Computed values

Q: What does PBE give for LaScO3 (I4/mcm)?
A: The atomic volume is 13.4 Å³ per atom.
In experiments on LaScO3 (Pnma), the volume is 13.31 Å³/atom (diffraction).

Q: What does PBEsol give for HgSiBi2 (P3m1) (6 GPa)?
A: The atomic volume is 30.0 Å³ per atom.

Q: What does PBEsol+D3(BJ) give for Na2S (P63/mmc) (8 GPa)?
A: The atomic volume is 15.8 Å³ per atom.
In the lab, Na2S (Fm-3m) at ambient pressure shows a volume of 23.39 Å³/atom (diffraction).

Q: What does GFN1-xTB (tight binding) give for InN (biaxially strained by +0.75% in the (0001) plane)?
A: The atomic volume is 17.6 Å³ per atom.
In experiments on unstrained InN (P63mc), the volume is 15.39 Å³/atom (diffraction).

Task: estimate the PET-MAD-S 1.6 (machine-learned potential) result for IrPt3Ge2Si2 (Pm) (biaxially strained by +2% in the (001) plane).
Answer: atomic volume 15.9 Å³ per atom

Q: What does GFN1-xTB (tight binding) give for α-Ti (P63/mmc) (biaxially strained by -0.8% in the (10-10) plane)?
A: The atomic volume is 18.1 Å³ per atom.
When unstrained Ti (P63/mmc) is measured, the volume is 17.66 Å³/atom (diffraction).

Task: estimate the PBEsol result for Ti3CN2 (C2/m) (biaxially strained by -2% in the (001) plane).
Answer: atomic volume 9.2 Å³ per atom

Q: What does PBE give for ordered HgSe0.5Te0.5 (P-4m2) (uniaxial strain ε = -1.5% along [001])?
A: The atomic volume is 33.6 Å³ per atom.

Task: estimate the MACE-MPA-0 (machine-learned potential) result for GeSi3C (R3m) (biaxially strained by +2.4% in the (0001) plane).
Answer: atomic volume 17.3 Å³ per atom

Task: estimate the PBE result for ordered MnCoSi0.75Sn0.25 (Pm).
Answer: atomic volume 12.9 Å³ per atom

Q: What does GFN1-xTB (tight binding) give for SiC (Cm) (remark: doubtful: it relaxed to a cell whose proportions differ from the given one's by over 8%)?
A: The atomic volume is 11.7 Å³ per atom.
Experiment gives SiC (R3m) a volume of 10.33 Å³/atom (diffraction).

Task: estimate the PBEsol result for SrAl4 (I4/mmm) (biaxially strained by -1.5% in the (110) plane).
Answer: atomic volume 21.4 Å³ per atom

Task: estimate the PBE result for ScNbGe2 (Pmn21).
Answer: atomic volume 17.8 Å³ per atom

Q: What does GFN1-xTB (tight binding) give for ordered Sn0.25Si0.25Ge0.5 (Pmm2)?
A: The atomic volume is 25.5 Å³ per atom.

Q: What does PBE+D3(BJ) give for AlVAs2I2 (Amm2) (uniaxial strain ε = +1.5% along [100])?
A: The atomic volume is 25.5 Å³ per atom.

Q: What does rigid-ion Morse (force field) give for BaSrSnTiO6 (Pmmm) (uniaxial strain ε = +1.5% along [001])?
A: The atomic volume is 13.2 Å³ per atom.

Q: What does r2SCAN give for TiMo4Cr3N8 (P3m1) (-3% biaxial strain in the (0001) plane)?
A: The atomic volume is 8.9 Å³ per atom.

Task: estimate the PET-MAD-S 1.6 (machine-learned potential) result for TaW3Si8 (C2/m).
Answer: atomic volume 13.6 Å³ per atom

Task: estimate the SevenNet-0+D3(BJ) (machine-learned potential) result for Sb2Te3 (R-3m) (+2% biaxial strain in the (0001) plane).
Answer: atomic volume 31.7 Å³ per atom
Experiment gives unstrained Sb2Te3 (R-3m) a volume of 31.24 Å³/atom (diffraction).

Task: estimate the GFN1-xTB (tight binding) result for SnGe6C (P3m1) (uniaxial strain ε = +3% along [0001]).
Answer: atomic volume 22.2 Å³ per atom

Q: What does PET-MAD-S 1.6 (machine-learned potential) give for B12GeC2 (Cm) (uniaxial strain ε = +2.4% along [001])?
A: The atomic volume is 8.2 Å³ per atom.

Task: estimate the LDA result for CoAuCuIn (F-43m) (biaxially strained by -2.4% in the (110) plane).
Answer: atomic volume 13.6 Å³ per atom

Task: estimate the PBEsol result for Al3NP2 (P3m1).
Answer: atomic volume 16.8 Å³ per atom

Q: What does PBE+D3 give for Hg2Cd5S6Te (R3m)?
A: The atomic volume is 27.0 Å³ per atom.